Computed values

At the anisotropic Eliashberg theory in PBEsol level, CaAuP in P63/mmc shows a Tc (aniso. Eliashberg) of 0.0 K.
In experiments on LiRhGa2 (Fm-3m), the superconducting temperature is 2.4 K (by heat capacity and magnetic susceptibility, on a polycrystal). At the anisotropic Eliashberg theory in PBEsol level, LiRhGa2 in Fm-3m shows a Tc (aniso. Eliashberg) of 3.7 K.